{"compound": "La2IrIn8", "space_group": "P4/mmm", "system": "+2% uniaxial strain along [110], other dimensions held", "method": "DFT-r2SCAN", "electronic DOS in a window of about ±0.4 eV centered on the Fermi energy [states/eV per atom]": 0.390, "strain-induced change in total energy [meV atom⁻¹]": 3.546, "applied uniaxial stress (σ > 0 for tension) [GPa]": 2.132}
{"compound": "Fe-Co-Zn compound Fe5CoZn2", "space_group": "No. 55", "method": "LDA (VWN)", "electronic DOS in a window of about ±0.4 eV centered on the Fermi energy [states/eV per atom]": 0.867, "spin polarisation in the vicinity of the Fermi level [%]": -30.89, "maximum atom-resolved spin moment [μB]": 2.488}
{"compound": "barium niobium oxide (BaNb5O8)", "space_group": "No. 83", "method": "r2SCAN+SOC", "electronic DOS in a window of about ±0.4 eV centered on the Fermi energy [states/eV per atom]": 0.165}
{"compound": "W-Co-Pt-Ni compound W6CoPtNi4", "space_group": "No. 38", "system": "(100) biaxial strain, ε_∥ = -4.5%, ε_⊥ = 0", "method": "DFT-PBEsol", "electronic DOS in a window of about ±0.4 eV centered on the Fermi energy [states/eV per atom]": 0.735, "strain-induced change in total energy [meV atom⁻¹]": 136.4, "mean in-plane stress (negative in compression) [GPa]": -40.81}
{"compound": "Nb12MoW3", "space_group": "I4/mmm", "system": "-1% biaxial strain in the (001) plane", "method": "DFT-PBEsol", "electronic DOS in a window of about ±0.4 eV centered on the Fermi energy [states/eV per atom]": 1.064, "strain-induced change in total energy [meV atom⁻¹]": 3.943, "mean in-plane stress (negative in compression) [GPa]": -3.234}
{"compound": "Mg-Zn-In-Ga compound Mg12Zn2In3Ga", "space_group": "No. 174", "system": "(10-10) biaxial strain, ε = +2%", "method": "DFT-PBEsol", "electronic DOS in a window of about ±0.4 eV centered on the Fermi energy [states/eV per atom]": 0.397, "strain-induced change in total energy [meV atom⁻¹]": 4.387, "mean in-plane stress (negative in compression) [GPa]": 1.382}
{"compound": "Ru2VO6", "space_group": "P42/mnm", "method": "DFT (LDA)", "electronic DOS in a window of about ±0.4 eV centered on the Fermi energy [states/eV per atom]": 0.610}
{"compound": "tantalum niobium selenide (TaNbSe5)", "space_group": "No. 12", "method": "DFT-PBEsol", "electronic DOS in a window of about ±0.4 eV centered on the Fermi energy [states/eV per atom]": 0.590}
{"compound": "IrCr2SbO8", "space_group": "Cmmm", "system": "+1.5% uniaxial strain along [001]", "method": "DFT-PBEsol", "electronic DOS in a window of about ±0.4 eV centered on the Fermi energy [states/eV per atom]": 0.271, "spin polarisation in the vicinity of the Fermi level [%]": 77.64, "maximum atom-resolved spin moment [μB]": 2.324, "strain-induced change in total energy [meV atom⁻¹]": 2.601, "applied uniaxial stress (σ > 0 for tension) [GPa]": 5.611}
{"compound": "CrN", "space_group": "I4/mmm", "method": "DFT-r2SCAN", "electronic DOS in a window of about ±0.4 eV centered on the Fermi energy [states/eV per atom]": 0.139, "modulus of rigidity (Hill average) [GPa]": 192.6, "VRH-averaged elastic modulus E [GPa]": 469.9, "maximum atom-resolved spin moment [μB]": 2.656, "VRH Poisson's ratio": 0.220, "longitudinal sound velocity v_l (polycrystalline) [km/s]": 9.383, "lab value": "CrN (Fm-3m): Young's modulus 400 GPa (298 K), Poisson's ratio 0.22 (film); CrN (orthorhombic antiferromagnetic, Pnma): ordered moment 2.36 μB (for Cr, neutron diffraction)"}
{"compound": "Au-Zn compound Au8Zn3", "space_group": "No. 12", "method": "AM05", "electronic DOS in a window of about ±0.4 eV centered on the Fermi energy [states/eV per atom]": 0.250}
{"compound": "calcium platinum rhodium silicide (Ca2PtRhSi2)", "space_group": "No. 11", "system": "(001) biaxial strain, ε = +0.75%", "method": "AM05", "electronic DOS in a window of about ±0.4 eV centered on the Fermi energy [states/eV per atom]": 0.569}
{"compound": "Ir-Co compound Ir3Co", "space_group": "No. 44", "system": "two-up, one-down spin sequence", "method": "DFT-PBEsol", "electronic DOS in a window of about ±0.4 eV centered on the Fermi energy [states/eV per atom]": 1.314, "spin polarisation in the vicinity of the Fermi level [%]": -0.34, "maximum atom-resolved spin moment [μB]": 1.517, "energy referenced to the solution from a parallel initial spin alignment [meV per Co atom]": 56.37}
{"compound": "zinc iridium bromide (ZnIrBr6)", "space_group": "No. 143", "method": "DFT (LDA)", "electronic DOS in a window of about ±0.4 eV centered on the Fermi energy [states/eV per atom]": 0.603}
{"compound": "Zr3Co3Zn2Hg", "space_group": "Amm2", "system": "-3% biaxial strain in the (001) plane", "method": "DFT-HSE06", "electronic DOS in a window of about ±0.4 eV centered on the Fermi energy [states/eV per atom]": 0.380, "spin polarisation in the vicinity of the Fermi level [%]": 9.57, "maximum atom-resolved spin moment [μB]": 1.766}
{"compound": "Hf-Sc-Ir compound HfScIr2", "space_group": "No. 131", "system": "+3.6% strain applied along the [100] axis", "method": "DFT-r2SCAN", "remark": "doubtful: the cells may differ in a second way, such as a distortion that only some of them made, so their differences needn't come from the stated change", "electronic DOS in a window of about ±0.4 eV centered on the Fermi energy [states/eV per atom]": 0.517}
{"compound": "InB7P6As2", "space_group": "P3m1", "system": "+1.6% biaxial strain in the (0001) plane", "method": "r2SCAN+D3(BJ)", "electronic DOS in a window of about ±0.4 eV centered on the Fermi energy [states/eV per atom]": 0.109, "strain-induced change in total energy [meV atom⁻¹]": 7.861, "mean in-plane stress (negative in compression) [GPa]": 5.796}
{"compound": "Ti-Nb-Co-Al compound Ti2Nb2CoAl7", "space_group": "No. 44", "method": "DFT-PBEsol", "electronic DOS in a window of about ±0.4 eV centered on the Fermi energy [states/eV per atom]": 0.623, "spin polarisation in the vicinity of the Fermi level [%]": -1.43, "maximum atom-resolved spin moment [μB]": 0.564}
{"compound": "Mg2CdCo4O7", "space_group": "R3m", "method": "DFT-PBEsol", "electronic DOS in a window of about ±0.4 eV centered on the Fermi energy [states/eV per atom]": 0.671, "spin polarisation in the vicinity of the Fermi level [%]": -54.45, "maximum atom-resolved spin moment [μB]": 2.465}
{"compound": "tantalum cobalt silicide (TaCoSi)", "space_group": "No. 62", "method": "DFT-HSE06", "electronic DOS in a window of about ±0.4 eV centered on the Fermi energy [states/eV per atom]": 0.207}
{"compound": "Co2CuFeGe8La4", "space_group": "No. 8", "system": "(001) biaxial strain, ε = -4.5%", "method": "DFT (LDA)", "electronic DOS in a window of about ±0.4 eV centered on the Fermi energy [states/eV per atom]": 0.552}
{"compound": "W-Co-Ni compound W5Co2Ni5", "space_group": "No. 12", "method": "DFT-HSE06", "electronic DOS in a window of about ±0.4 eV centered on the Fermi energy [states/eV per atom]": 0.606}
{"compound": "Bi2Ge3S3Te3", "space_group": "No. 160", "method": "DFT-HSE06", "electronic DOS in a window of about ±0.4 eV centered on the Fermi energy [states/eV per atom]": 0.197}
{"compound": "CaHgGe", "space_group": "Pnma", "method": "LDA (VWN)", "electronic DOS in a window of about ±0.4 eV centered on the Fermi energy [states/eV per atom]": 0.296}
{"compound": "CdI2-type vanadium(IV) telluride", "system": "FM state", "method": "r2SCAN+D3(BJ)", "electronic DOS in a window of about ±0.4 eV centered on the Fermi energy [states/eV per atom]": 0.697, "spin polarisation in the vicinity of the Fermi level [%]": 72.47, "maximum atom-resolved spin moment [μB]": 1.524}
{"compound": "Zr-Mn-Zn compound ZrMn2Zn3", "space_group": "No. 123", "system": "(001) biaxial strain, ε = -2%", "method": "DFT-r2SCAN", "electronic DOS in a window of about ±0.4 eV centered on the Fermi energy [states/eV per atom]": 0.489, "maximum atom-resolved spin moment [μB]": 3.882, "strain-induced change in total energy [meV atom⁻¹]": 3.462, "mean in-plane stress (negative in compression) [GPa]": -1.681}
{"compound": "AgCu3Hf4Mg4Zn4", "space_group": "No. 215", "method": "DFT (LDA)", "remark": "doubtful", "electronic DOS in a window of about ±0.4 eV centered on the Fermi energy [states/eV per atom]": 0.379}
{"compound": "V-Ni compound V5Ni", "space_group": "No. 194", "method": "AM05", "electronic DOS in a window of about ±0.4 eV centered on the Fermi energy [states/eV per atom]": 1.196}
{"compound": "AsC4HfZr7", "space_group": "No. 160", "method": "DFT-PBEsol", "electronic DOS in a window of about ±0.4 eV centered on the Fermi energy [states/eV per atom]": 0.430, "modulus of rigidity (Hill average) [GPa]": 82.62, "VRH-averaged elastic modulus E [GPa]": 204.8, "C11 [GPa]": 304.6, "C12 [GPa]": 71.41, "C13 [GPa]": 69.69}
{"compound": "GdGeSiZn2", "space_group": "No. 107", "method": "DFT-r2SCAN", "electronic DOS in a window of about ±0.4 eV centered on the Fermi energy [states/eV per atom]": 0.332, "spin polarisation in the vicinity of the Fermi level [%]": -9.83, "maximum atom-resolved spin moment [μB]": 6.814}
{"compound": "cobalt nickel antimonide (CoNi2Sb8)", "space_group": "No. 2", "method": "DFT-HSE06", "electronic DOS in a window of about ±0.4 eV centered on the Fermi energy [states/eV per atom]": 0.359}
{"compound": "Ta-Mn-Zn compound Ta3Mn8Zn", "space_group": "No. 156", "method": "GAM", "electronic DOS in a window of about ±0.4 eV centered on the Fermi energy [states/eV per atom]": 1.061, "spin polarisation in the vicinity of the Fermi level [%]": 20.81, "maximum atom-resolved spin moment [μB]": 1.854}